MnUSe3 (Cmcm): calculated and measured properties

Density
- calculated, r2SCAN: 7.6 g/cm³
- experiment: 7.63 g/cm³ (orthorhombic, X-ray density)

Volume
- calculated, r2SCAN: 23.14 Å³/atom
- experiment: 22.84 Å³/atom (diffraction)